DFT results

When h-tungsten trioxide [P6/mmm] is calculated with PET-OMAD-S (machine-learned potential), the cell volume per atom is 15.0 Å³ per atom. As measured, it has a volume of 14.99 Å³/atom (diffraction).